First-principles data

DFT (PBE) run on CoCuAl (110) surface (space group F-43m), film thickness 9.8 Å finished: vacuum work function = 4.2 eV
DFT (PBEsol) run on Si3C, (11-20) film, about 8 Å thick, with Sn for the outermost Si finished: vacuum work function = 4.1 eV
DFT (PBEsol) run on ZrSnSe4, 2D form (remark: doubtful) finished: vacuum work function = 5.8 eV
WC run on InGa3C3 (space group P-6m2), (11-20) surface, 6.9 Å film finished: vacuum work function = 4.4 eV
DFT (PBEsol) run on orthorhombic platinum silicide (001) surface (space group Pnma), film thickness 5.9 Å finished: vacuum work function = 4.7 eV; vs experimental value: PtSi (Pnma): work function 5.4 eV (300 K)
r2SCAN meta-GGA run on face-centered cubic palladium (110) surface, film thickness 16.4 Å finished: vacuum work function = 4.8 eV; vs experimental value: work function 5.2 eV (single crystal, (110) face, photoemission)
DFT (PBE) run on MoCoSi (110) surface (space group F-43m), film thickness 3.9 Å finished: vacuum work function = 4.6 eV
r²SCAN+rVV10 run on NbPS (001) surface (space group Immm), film thickness 6.0 Å finished: vacuum work function = 5.1 eV
DFT (PBEsol) run on TaWGe2Si2 (010) surface (space group Amm2), film thickness 4.6 Å finished: vacuum work function = 4.5 eV
revPBE run on HfMoN2 (11-20) surface (space group P-6m2), film thickness 5.9 Å finished: vacuum work function = 3.4 eV
r2SCAN meta-GGA run on Nb4As3P (010) surface (space group Cm), film thickness 5.1 Å finished: vacuum work function = 4.5 eV
DFT (PBEsol) run on RhO2 (space group P42/mnm), (100) surface, 8.9 Å film finished: vacuum work function = 6.3 eV
DFT (PBEsol) run on V2RuCoGe2 (100) surface (space group Pmn21), film thickness 5.7 Å finished: vacuum work function = 4.6 eV
DFT (PBEsol) run on L11 PtCu (10-10) surface, film thickness 5.4 Å finished: vacuum work function = 5.2 eV
DFT (PBEsol) run on MnP-type platinum monogermanide (010) surface (space group Pnma), film thickness 3.7 Å finished: vacuum work function = 5.0 eV
DFT-LDA run on MgAg (110) surface (space group Pm-3m), film thickness 6.9 Å finished: vacuum work function = 4.2 eV
DFT (PBE) run on W2GeSi (space group P-6m2), (11-20) surface, 9.4 Å film finished: vacuum work function = 4.4 eV
optB88-vdW run on GeBiSbTe4 (space group R3m), 2D form, number of layers: 2 (remark: doubtful) finished: vacuum work function = 5.5 eV
WC run on Cu3Sn (0001) surface (space group P63/mmc), film thickness 4.3 Å finished: vacuum work function = 4.5 eV
SCAN run on marcasite-type iron diselenide (100) surface, film thickness 21.2 Å finished: vacuum work function = 4.6 eV
DFT (PBEsol) run on RuNiSi2 (100) surface (space group P21), film thickness 9.1 Å finished: vacuum work function = 4.6 eV
DFT (PBEsol) run on AlCu (110) surface (space group P4/mmm), film thickness 11.8 Å finished: vacuum work function = 4.5 eV
r2SCAN meta-GGA run on SrSi2 (space group P4332), (001) surface, 9.7 Å film finished: vacuum work function = 3.6 eV
DFT (PBEsol) run on Sb2SSeTe, Se_Sb^0 defect (next to 3 S and 3 Se) in a sheet, 35 atoms/cell (remark: doubtful) finished: vacuum work function = 5.4 eV
DFT (PBEsol) run on W4Mo, (100) film, about 13 Å thick ({211} on the underlying cubic axes), with Nb for the outermost W finished: vacuum work function = 3.7 eV
DFT (PBEsol) run on alpha′-CoFe (110) surface, film thickness 9.9 Å finished: vacuum work function = 5.0 eV
DFT (PBE) run on C3Si5 (11-20) surface (space group R3m), film thickness 6.4 Å finished: vacuum work function = 4.7 eV
DFT (PBE) run on TiNbO4 (100) surface (space group I-4m2), film thickness 7.9 Å finished: vacuum work function = 3.8 eV
rev-vdW-DF2 run on PtPdSi2 (100) surface (space group Pmn21), film thickness 3.5 Å finished: vacuum work function = 5.0 eV
DFT-LDA run on Sc3Al, (111) film, about 10 Å thick, with Mg for the outermost Sc finished: vacuum work function = 4.1 eV
DFT-LDA run on trigonal dititanium carbide (11-20) surface (space group R-3m), film thickness 7.7 Å finished: vacuum work function = 2.8 eV
DFT-LDA run on 1T'-molybdenum ditelluride, 2D form, layer count 1 finished: vacuum work function = 4.7 eV; vs experimental value: MoTe2 (1T' (monoclinic), P21/m): work function 4.5 eV (film, UPS)